First-principles data

Crystal	Space group	Case	Functional	Remark	Result	experimental value
Ta<sub>2</sub>NbTi<sub>3</sub>C<sub>3</sub>	P3m1	-	LDA	-	formation energy -0.62 eV/atom	-
Ru<sub>2</sub>Ge<sub>3</sub>	P-4c2	-	HSE06	-	theoretical bandgap energy 0.78 eV	band gap = 0.34 eV (tetragonal (high-temperature), high-temperature phase, from resistivity, resistivity vs temperature)
Cs2PdF3Cl	Amm2	-	PBEsol	doubtful: two programs disagree under PBEsol	directionally averaged hole effective mass (harmonic mean) 2.538 mₑ	-
TaCu2In	Fm-3m	+2% biaxial strain in the (110) plane	r2SCAN+SOC	-	average DOS within approximately ±0.2 eV of the Fermi level 0.441 states/eV per atom; Fermi velocity averaged over the Fermi surface 3.440 10⁵ m/s	-
K<sub>4</sub>Na<sub>2</sub>PBi	P-6m2	-	PET-OMat-S (machine-learned potential)	without LO-TO splitting	highest phonon wavenumber at q = 0 (without LO–TO splitting) 164 1/cm	-
ordered Sc<sub>0.75</sub>Ga<sub>0.25</sub>N	I4/mmm	under an applied pressure of 7.5 GPa	r2SCAN	-	volume 10.7 Å³/atom	-
Mg<sub>3</sub>SnSe<sub>4</sub>	P4/mmm	lattice fixed to that of Mg<sub>3</sub>SnS<sub>4</sub>	PBEsol	without LO-TO splitting	highest phonon wavenumber at q = 0 (without LO–TO splitting) 326 1/cm	-
FrK<sub>2</sub>F<sub>3</sub>	P-3m1	-	PBEsol+SOC	doubtful	directionally averaged hole effective mass (harmonic mean) 4.878 mₑ	-
3R-tungsten disulphide	R3m	-2.4% [1-100] uniaxial strain	PET-OMAD-S+D3(BJ) (machine-learned potential)	-	volume 16.2 Å³/atom	unstrained WS2 (R3m): volume = 17.74 Å³/atom (diffraction)
FeCoNi<sub>2</sub>	P4/mmm	(001)-plane biaxial strain: +1%	MACE-MPA-0 (machine-learned potential)	without LO-TO splitting	highest phonon wavenumber at q = 0 (without LO–TO splitting) 249 1/cm	-
Si<sub>4</sub>C<sub>3</sub>Ge	P-43m	-	MS2	-	average DOS within approximately ±0.2 eV of the Fermi level 0.129 states/eV per atom	-
SrAgCu2	R-3m	-	MACE-MPA-0 (machine-learned potential)	-	K<sub>0</sub> 44 GPa	-
GeSn	Pmma	on the lattice of SiSn	HSE06	-	theoretical bandgap energy 0.00 eV	-
Ca<sub>2</sub>AuO<sub>2</sub>Br	R-3m	-	HSE06+BSE	-	E<sub>B</sub> of the lowest-lying direct exciton 0.830 eV; lowest bright exciton energy 3.364 eV; real part of the complex refractive index at 589 nm with excitonic effects 2.181	-
CoAu<sub>2</sub>CuSn<sub>2</sub>	Immm	-1.5% [100] uniaxial strain	PBEsol	not the ground state; without LO-TO splitting	highest phonon wavenumber at q = 0 (without LO–TO splitting) 202 1/cm	-
lithia	P4<sub>2</sub>/mnm	under uniaxial strain of +1.5% in the [100] direction, other dimensions fixed	PBEsol	-	strain energy 0.485 meV per atom; tension-positive uniaxial stress 1.159 GPa	-
Pd7Ga	Fm-3m	on the lattice of Pd7Sn	HSE06	without LO-TO splitting	highest phonon wavenumber at q = 0 (without LO–TO splitting) 216 1/cm	-
LiMg<sub>3</sub>Zn<sub>6</sub>Al<sub>2</sub>	R3m	-	HSE06	-	theoretical bandgap energy 0.00 eV	-
TiNbAl<sub>2</sub>	Fm-3m	-	PBEsol	-	volume 16.0 Å³/atom	-
Cu<sub>3</sub>NbS<sub>2</sub>Te<sub>2</sub>	Cmm2	lattice fixed to that of Cu<sub>3</sub>VS<sub>2</sub>Te<sub>2</sub>	HSE06	-	theoretical bandgap energy 1.65 eV	-
In3TiRh4	P4/mmm	-	LDA	doubtful: it includes the strain energy of another functional's geometry	formation energy -0.55 eV/atom	-
KNaSrSn	F-43m	-	r2SCAN	-	conduction-band effective mass 0.29 mₑ	-
Sc<sub>6</sub>Bi<sub>2</sub>PS<sub>3</sub>	C2/m	-	PBEsol	-	lowest Γ-point phonon frequency excluding acoustic modes (imaginary reported as negative) 70.82 1/cm	-
Zr<sub>3</sub>Se<sub>2</sub>	I4/mmm	-	PBEsol	-	average DOS within approximately ±0.4 eV of the Fermi level 0.587 states/eV per atom	-
Sr3In2O5Se	P4/mmm	-	SevenNet-0 (machine-learned potential)	-	K<sub>0</sub> 71 GPa	-
ordered Al<sub>2</sub>As<sub>0.5</sub>Sb<sub>0.5</sub>Bi	P2/m	-	TM	doubtful	average DOS within approximately ±0.2 eV of the Fermi level 0.498 states/eV per atom	-
NbMo<sub>3</sub>	P4/mmm	-	PBEsol	-	single-crystal elastic constant C13 154.2 GPa; single-crystal elastic constant C33 461.4 GPa; single-crystal elastic constant C44 91.10 GPa; Hill-averaged Poisson ratio 0.309; longitudinal wave velocity of the polycrystalline aggregate 6.378 km s⁻¹; transverse elastic wave velocity in the polycrystal 3.353 km s⁻¹	-
ZnCd<sub>5</sub>O<sub>6</sub>	P31m	-	r2SCAN	-	maximum zone-centre phonon frequency ω<sub>max</sub> of the modelled cell 505.1 1/cm; excess enthalpy over a mechanical mixture of P63mc ZnO and P63mc CdO 6.003 meV per atom	-
La3CuGe3	Imm2	-1% biaxial strain in the (001) plane	r2SCAN	-	average DOS within approximately ±0.2 eV of the Fermi level 0.766 states/eV per atom; strain energy 2.103 meV per atom; average of the two in-plane principal stresses (tension taken as positive) -1.424 GPa	-
Cu<sub>2</sub>TlAlSe<sub>3</sub>S	P1	-	r2SCAN	-	formation energy -0.55 eV/atom	-
SrO4	P2/m	-	PBEsol	-	average DOS within approximately ±0.2 eV of the Fermi level 1.216 states/eV per atom	-
15R-silicon carbide	-	-	non-SCC DFTB (tight binding)	without LO-TO splitting	highest phonon wavenumber at q = 0 (without LO–TO splitting) 802 1/cm	highest zone-centre phonon = 965 cm⁻¹ (15R, Raman)